Formula; Space group; System; Theory; Remark; Result; experiment
marcasite-type FeSe2; Pnnm; -2.4% biaxial strain in the (100) plane; WC; -; mean atomic volume 15.5 Å^3/atom; unstrained FeSe2 (Pnnm): volume 16.52 Å³/atom (198 K, diffraction)
VMoC2; P-3m1, No. 164; -; DFT (PBEsol); -; "ρλ figure of merit for basal-plane transport 7.271 10⁻¹⁶ Ω m²; ρλ product along [001] 7.246 10⁻¹⁶ Ω m²"; -
layered lithium cobalt oxide; -; biaxial ε∥ = -3%, (10-10) plane; DFT (PBEsol); doubtful; computed minimum direct energy gap 1.138 eV; -
rock-salt lead selenide; -; -; DFT (PBEsol); -; computed band gap 0.17 eV; band gap 0.26 eV (halite, 298 K)